SnGe (space group F-43m) by PET-OMAD-S (machine-learned potential) -> mean atomic volume 28.5 Å³ per atom
Na₂MnNiO₄ (space group I4̄m2, no. 119), ε_biax = -2.4% in the (100) plane by DFT (PBEsol) -> lattice parameter c 8.317 Å, D_calc 4.901 g/cm³, avg. NN distance rNN 1.908 Å, minimum first-shell coordination distance d_min of Ni 1.843 Å, largest Ni–ligand distance in the first coordination shell 1.861 Å, strain along the (100) plane normal 1.568 %
ZrSi₃C₄ (space group P3m1, no. 156) by PBE0@PBE -> theoretical Eg (direct) 1.707 eV
SiNbN2 (space group I41/amd) by PET-OMAD-S (machine-learned potential) -> lowest q = 0 optical phonon frequency ν_opt (minus sign if imaginary) -418.5 1/cm
ordered Si₀.₅Ge₀.₅ (space group P3m1, no. 156) by PBEsol0 -> theoretical bandgap energy 1.70 eV [expt.: Si0.5Ge0.5 (alloy, amorphous): optical gap 1.43 eV (film, hydrogenated a-Si,Ge:H, about 50 at.% Ge, magnetron sputtered, Tauc plot)]
BAlN2 (space group P-4m2) by GW (G₀W₀@PBE) -> theoretical Eg (direct) 4.518 eV
LaYAl₂O₆ (space group P4/mmm, no. 123) by DFT (PBE) (remark: doubtful) -> harmonic average of the effective mass of holes over crystal directions 0.855 m_e
Al₂NP (space group R3m, no. 160), ε_biax = -2% in the (0001) plane by PBE+D3(BJ) -> lowest q = 0 optical phonon frequency ν_opt (minus sign if imaginary) 147.8 1/cm
ZrBeSi (space group P6₃/mmc, no. 194), -3% (112̄0) biaxial strain, out-of-plane dimension fixed by DFT (LDA) -> theoretical bandgap energy 0.00 eV
beta-Si₃N₄ (space group P6₃/m, no. 176), ε_biax = +1.2% in the (0001) plane by DFT (PBEsol) -> strain along the (0001) plane normal -0.473 %
ordered K₀.₅Rb₀.₅Au (space group Fm3̄m, no. 225), ε_biax = -0.8% in the (001) plane by PBEsol+D3 -> strain energy Es 0.324 meV per atom, ⟨σ∥⟩ (tension positive) -0.203 GPa
NbZr₃N₄ (space group Cmmm, no. 65) by DFT (PBE) -> theoretical bandgap energy 0.00 eV
CuO, sheet, +2.4% uniaxial strain in its plane, at right angles to a shortest lattice vector by revPBE -> work function Φ 4.71 eV
WReSe₃Te (space group P3m1, no. 156) by PBE+D3(BJ) -> E_f -0.18 eV per atom
W by DFT (PBEsol) -> density of electronic states g(E) within roughly 0.2 eV on either side of the Fermi level 0.460 states/eV per atom, mean Fermi velocity ⟨vF⟩ 8.230 10⁵ m/s, VRH shear modulus G 157.9 GPa, Hill-averaged Young's modulus 407.5 GPa, elastic modulus C11 547.7 GPa, elastic modulus C12 212.5 GPa [expt.: shear modulus 151.4 GPa (single crystal), Young's modulus 400 GPa (bulk), C11 515 GPa (bcc, 298 K), C12 204.5 GPa (single crystal, 300 K, adiabatic)]
FeB (space group Pnma), -0.5% uniaxial strain along [001] by DFT (PBEsol) -> mean atomic volume 7.7 Å³ per atom [expt.: unstrained FeB (Pnma): volume 8.23 Å³/atom (300 K, diffraction)]